| compound | space group | system | method | remark | result | experiment |
|---|---|---|---|---|---|---|
| HfNbO₈Zr₂ | R3̄m | at 5 GPa | AM05 | doubtful | D(E) averaged from about 0.4 eV below to about 0.4 eV above EF 0.313 states/eV per atom | - |
| BiInSe₃ | - | 2D slab | MACE-MPA-0 (machine-learned potential) | - | lowest ω_opt(Γ) (< 0 if imaginary) 18.63 cm⁻¹ | - |
| TaNbV | Imma | -0.75% biaxial strain in the (001) plane | DFT-PBE | - | ΔE vs. the undeformed cell 1.673 meV per atom; mean biaxial stress (tension positive) -2.004 GPa | - |
| HfP₂Sr | R3̄m | at 2 GPa | DFT-PBEsol | - | relative volume change -2.263 % | - |
| NiPdIn2 | C2/m | - | DFT-r2SCAN | - | volume 18.7 Å^3/atom | - |
| AgAlCo | I4mm | uniaxially strained by -1.6% along [001] | DFT-PBE | doubtful | D(E) averaged from about 0.2 eV below to about 0.2 eV above EF 0.488 states/eV per atom | - |
| WSiC2 | P3m1 | at 16 GPa | DFT-PBEsol | - | volume 10.8 Å^3/atom | - |
| HfOs₂ | P6₃/mmc | - | DFT-r2SCAN | - | volume 16.5 Å^3/atom | - |
| MnS | R-3m | +1.6% biaxial strain in the (0001) plane | DFT-PBEsol | - | net spin moment 0.00 μB per atom | - |
| Ag₂Sn₃ | P3̄m1 | uniaxially strained by -3% along [112̄0] | PET-OMat-S (machine-learned potential) | doubtful: it relaxed to a cell whose proportions differ from the given one's by over 8% | volume 25.1 Å^3/atom | - |
| cubic barium metastannate | - | - | DFT-PBE | - | Poisson's ratio (Voigt–Reuss–Hill average) 0.206; polycrystalline longitudinal sound velocity 5.920 km s⁻¹; vt (polycrystal) 3.601 km s⁻¹; Debye temperature from elastic constants 479.7 K | Poisson's ratio 0.22 (ceramic, 298 K, 95% dense, derived from measured E and G), longitudinal speed of sound 6.37 km/s (at 95% of full density, at room temperature, by ultrasonic pulse-echo, on a polycrystal), transverse speed of sound 3814 m/s, or 3.814 km/s (cubic, ceramic, ultrasonic pulse-echo), Debye temperature 522 K (polycrystal, 95% dense, from elastic constants, ultrasonic pulse-echo sound speeds) |
| AlGaS₃ | Cc | ε_biax = -1.5% in the (001) plane | DFT-r2SCAN | - | harmonic average of the effective mass of holes over crystal directions 1.356 mₑ; ΔE vs. the undeformed cell 2.669 meV per atom; mean biaxial stress (tension positive) -1.236 GPa | - |
| CsFe2SiAs | I4mm | spins alternating (001) planes | DFT-PBEsol | - | net spin moment 0.00 μB per atom | - |
| Pb₄SSeTe₂ | C2/m | - | DFT (LDA) | - | computed energy gap 0.31 eV | - |
| ordered W₀.₇₅Mo₀.₂₅S₂ | P6̄m2 | uniaxially strained by +1.2% along [0001] | PBE+D3(BJ) | - | εs 11.8 | - |
| ordered W₀.₅Mo₀.₅O₃ | Cmm2 | uniaxially strained by +2% along [100] | DFT-PBE | doubtful | harmonic average of the effective mass of holes over crystal directions 1.927 mₑ | - |
| Mg₈S₄Se₃Te | P3m1 | - | DFT-PBE | - | E_form -1.26 eV per atom | - |
| ordered GaTe₀.₂₅Se₀.₇₅ | P3m1 | ε_biax = +1% in the (0001) plane | PBE+D3(BJ) | - | ΔE vs. the undeformed cell 1.480 meV per atom; mean biaxial stress (tension positive) 0.978 GPa | - |
| MoS₃SeW | P3m1 | - | PBE+D3(BJ) | - | volume 17.9 Å^3/atom | - |
| ordered W₀.₅Mo₀.₅N | P3m1 | - | DFT-PBEsol | - | unit cell dimension a 2.906 Å; c lattice constant 6.321 Å; crystal density 11.06 g/cc; ⟨dNN⟩ 1.980 Å | - |
| As₂Ga₂In₂PSb | Pmm2 | uniaxially strained by -1.6% along [001] | DFT-PBEsol | - | ΔE vs. the undeformed cell 1.201 meV per atom; uniaxial stress (tension positive) -0.877 GPa | - |
| barium selenate | F4̄3m | - | DFT-PBEsol | - | volume 18.2 Å^3/atom | BaSeO4 (Pnma): volume 15.63 Å³/atom (293 K, diffraction) |
| ordered HgS₀.₅Se₀.₅ | P3m1 | - | PBEsol+D3 | doubtful | second-order elastic constant C44 8.55 GPa; Poisson's ratio (Voigt–Reuss–Hill average) 0.436; polycrystalline longitudinal sound velocity 3.001 km s⁻¹; vt (polycrystal) 1.010 km s⁻¹; Debye temperature from elastic constants 114.2 K | - |
| titanium orthosilicate | Cmmm | under biaxial strain of +3% in the (001) plane, other dimensions fixed | rigid-ion Morse (force field) | - | lowest ω_opt(Γ) (< 0 if imaginary) -78.26 cm⁻¹ | - |